Simulation summary

Task: estimate the PBE+D3(BJ) result for WS2 (P63/mmc) ((0001)-plane biaxial strain: -0.5%).
Answer: cell volume per atom 17.3 Å³ per atom
In the lab, unstrained WS2 (P63/mmc) shows a volume of 17.68 Å³/atom (diffraction).

Task: estimate the PBE result for 4H-Au.
Answer: mean density of states in a window of roughly ±0.2 eV centred on EF 0.296 states/eV per atom

Task: estimate the PBEsol result for ordered Mg0.25Hg0.75Se0.25Te0.75 (P4/mmm).
Answer: enthalpy of formation -0.25 eV atom⁻¹

Q: What does PBEsol give for TiSrO3 (R3m) (remark: doubtful: the cell is unstable against strain in DFT)?
A: The elastic stiffness coefficient c44 is 63.65 GPa, the ν_VRH is 0.285, the longitudinal acoustic velocity (polycrystalline average) is 7.307 km/s, the transverse sound velocity vt of the polycrystalline aggregate is 4.004 km/s and the elastic Debye temperature θD is 582.8 K.
Experimentally, TiSrO3 (Pm-3m) has a Poisson's ratio of 0.23. Experimentally, TiSrO3 (perovskite, Pm-3m) has a transverse speed of sound of 4.778 km/s (298 K, Hill average of single-crystal elastic constants, ultrasonic pulse) and a Debye temperature of 689.6 K (298 K, from elastic constants, from room-temperature elastic constants). Experimentally, TiSrO3 (perovskite, cubic, Pm-3m) has a longitudinal speed of sound of 8.029 km/s (298 K, Hill average of single-crystal constants, ultrasonic pulse).

Q: What does LDA give for ordered Mg0.25Cd0.75S0.5Se0.5 (P3m1)?
A: The cell volume per atom is 25.6 Å³ per atom.

Q: What does PBE+D3(BJ) give for PtHfS4 (P2/m) (remark: without LO-TO splitting)?
A: The maximum zone-center phonon frequency (no LO-TO splitting) is 347 1/cm.

Task: estimate the PBEsol result for Al5Mo3 (P4/mmm).
Answer: mean density of states in a window of roughly ±0.2 eV centred on EF 0.722 states/eV per atom

Q: What does r2SCAN give for ordered Si1.5Ge0.5C (Imm2)?
A: The longest Si–X distance (X = first-shell neighbor) is 1.943 Å.

Q: What does LDA give for Ni2HfCaC2 (P-4m2) (-3% biaxial strain parallel to (001), zero out-of-plane strain)?
A: The ⟨dNN⟩ is 1.934 Å, the minimum first-shell distance around C is 1.713 Å and the longest C–X distance (X = first-shell neighbor) is 1.713 Å.

Task: estimate the LDA (VWN) result for HfZrS4 (P-3m1).
Answer: reciprocal of the direction-averaged inverse hole effective mass 0.598 m0

Task: estimate the PBEsol result for ordered Ba0.5Sr0.5TiO3 (I4mm) ((100)-plane biaxial strain: +1%).
Answer: E_strain 2.030 meV atom⁻¹ and mean in-plane stress (negative in compression) 2.853 GPa

Task: estimate the PBE result for cubic spinel In2CdO4 ((110)-plane biaxial strain: -2%).
Answer: theoretical direct gap Eg,dir 1.041 eV

Q: What does PBE give for ordered Rb0.5K0.5LaS2 (C2/m)?
A: The reciprocal of the direction-averaged inverse hole effective mass is 0.805 m0.

Task: estimate the PBE result for Tl2ZnCl4 (P21) (on the lattice of Tl2ZnBr4).
Answer: ⟨dNN⟩ 2.539 Å and average first-shell bond length around the Cl site 2.301 Å

Q: What does r2SCAN give for In2LaN3 (P-3m1)?
A: The incompressibility is 154 GPa.

Q: What does PBE give for LiZr2NiIn (Cmmm) (+0.5% biaxial strain in the (001) plane)?
A: The cell volume per atom is 18.6 Å³ per atom.

Task: estimate the PBEsol result for ordered Sc0.5In0.5N (P3m1).
Answer: static relative permittivity 13.0

Task: estimate the optB88-vdW result for Ti3TlC (Pm-3m).
Answer: cell volume per atom 15.5 Å³ per atom

Task: estimate the PBE result for rocksalt MgO.
Answer: Voigt–Reuss–Hill shear modulus 119.9 GPa, Hill Young's modulus EH 285.0 GPa, elastic stiffness coefficient c11 275.0 GPa, elastic stiffness coefficient c12 91.09 GPa and elastic stiffness coefficient c44 143.2 GPa
In the lab, it shows a shear modulus of 131 GPa (periclase, 298 K, VRH aggregate from single-crystal moduli), a Young's modulus of 300 GPa (298 K), a C11 of 297.8 GPa (single crystal, 300 K), a C12 of 92 GPa (cubic, single crystal, 298 K) and a C44 of 155.8 GPa (293 K).

Task: estimate the vdW-DF-cx result for TaMoSe4 (P-6m2).
Answer: enthalpy of formation -0.74 eV atom⁻¹

Task: estimate the PBE+D3(BJ) result for HfSSe (C2/m).
Answer: lattice parameter along the a axis 13.41 Å, unit-cell parameter b 3.662 Å, unit-cell edge length c 6.334 Å, volumetric mass density 6.954 g/cm³, ⟨dNN⟩ 2.577 Å and interaxial angle β in the conventional cell 117.3 °

Q: What does PET-OMAD-S (machine-learned potential) give for Ge3C (P-4m2)?
A: The incompressibility is 105 GPa.

Task: estimate the r2SCAN result for rocksalt KH.
Answer: cell volume per atom 22.7 Å³ per atom
As measured, KH (Fm-3m) has a volume of 23.15 Å³/atom (diffraction).

Task: estimate the PBEsol result for HfZrCrN3 (P3m1).
Answer: cell volume per atom 10.5 Å³ per atom